Computed values

When GeC5Si2 in Cm, no. 8 is calculated with DFT-r2SCAN, the C-site bond length averaged over the 4 nearest neighbours is 1.806 Å. When MgSn2Cd3O6 in P4mm, no. 99 is calculated with rVV10, the average volume per atom is 16.8 Å³/atom. When GeSi2O6 in C2, no. 5 is calculated with rigid-ion Morse (force field), the average volume per atom is 13.7 Å³/atom. When a sheet of ReMoS4 is calculated with PW91, the workfunction is 4.53 eV. When TiAl2SrO6 in R32, no. 155 (at 2.5 GPa) is calculated with DFT-HSE06, the calculated minimum direct band gap is 3.176 eV. When SnCuAg in I4mm, no. 107 is calculated with DFT-PBE, the N(E) within ~0.2 eV of EF is 0.296 states/eV per atom and the average Fermi velocity is 10.18 10⁵ m/s. We ran DFT (LDA) on rock salt CdTe in Fm-3m, no. 225 and found that its average volume per atom is 25.9 Å³/atom. Experiment gives CdTe (F-43m) a volume of 34.01 Å³/atom (diffraction). We ran DFT-r2SCAN on NbRuBa2O6 in P4/mmm, no. 123 (+2.4% biaxial strain in the (110) plane) and found that its N(E) within ~0.2 eV of EF is 0.207 states/eV per atom.